First-principles data

Bi2Al4O9 (Pbam), -1.5% biaxial strain in the (001) plane; DFT-PBEsol; unit cell dimension a 7.577 Å; lattice constant b 8.029 Å; c lattice constant 5.758 Å; volumetric mass density 6.351 g cm⁻³; nearest-neighbor distance averaged over all atoms 1.854 Å; minimum first-shell distance around O 1.740 Å [measured: Bi2Al4O9 (Pbam): a = 7.72, b = 8.108, c = 5.703 Å (rotating-crystal X-ray diffraction, on the paper's own axes); unstrained Bi2Al4O9 (Pbam): density 6220 kg/m³]
Pb3 Si7 (I-4m2, No. 119); DFT-r2SCAN; density of states N(E) averaged over approximately E_F ± 0.2 eV 0.321 states/eV per atom
Co1 Ni1 O2 (P2/m, No. 10), (010) biaxial strain, ε = -3%; DFT-PBE; longest Co–neighbour distance in the first coordination sphere 2.105 Å; lattice strain perpendicular to the (010) planes 4.057 %
Co1 Fe1 Pt1 (P3m1, No. 156); DFT-PBEsol; mean atomic volume 12.6 Å^3/atom
Cs2 I6 Te1 (Fm-3m, No. 225); DFT-HSE06; computed bandgap 2.09 eV [measured: band gap 1.5 eV (powder, 300 K, UV-vis absorption)]
MnP-type IrSi (Pnma, No. 62); DFT-PBE; mean atomic volume 14.4 Å^3/atom [measured: volume 13.99 Å³/atom (diffraction)]
Mn4 Se3 Te1, 2D form; DFT-PBEsol; unit cell dimension a 3.630 Å; lattice constant b 6.998 Å; nearest-neighbor distance averaged over all atoms 2.365 Å; vertical height h between the lowest and highest atoms 3.326 Å; minimum first-shell distance around Se 2.335 Å; longest Se–neighbour distance in the first coordination sphere 2.365 Å
HfMoCo2Si2 (Pmc21), +1.5% biaxial strain in the (001) plane; DFT-PBE; density of states N(E) averaged over approximately E_F ± 0.4 eV 0.613 states/eV per atom; strain energy per atom 6.789 meV atom⁻¹; ⟨σ_∥⟩ (tension positive) 5.281 GPa
Co2 Fe3 Ni1 (P-3m1, No. 164), (0001) biaxial strain, ε = +1.5%; EAM (force field); strain energy per atom 5.751 meV atom⁻¹; ⟨σ_∥⟩ (tension positive) 5.222 GPa
Ge1 Si3 (P2/m, No. 10); DFT-PBEsol; mean atomic volume 20.6 Å^3/atom
Ba1 S3 Zr1 (P6₃/mmc, No. 194); DFT (LDA); lowest optical phonon frequency at Γ (imaginary shown as negative) -28.89 cm-1
t-HfO₂, (001) biaxial strain, ε_∥ = -3.6%, ε_⊥ = 0; DFT-PBEsol; strain energy per atom 62.72 meV atom⁻¹; ⟨σ_∥⟩ (tension positive) -27.42 GPa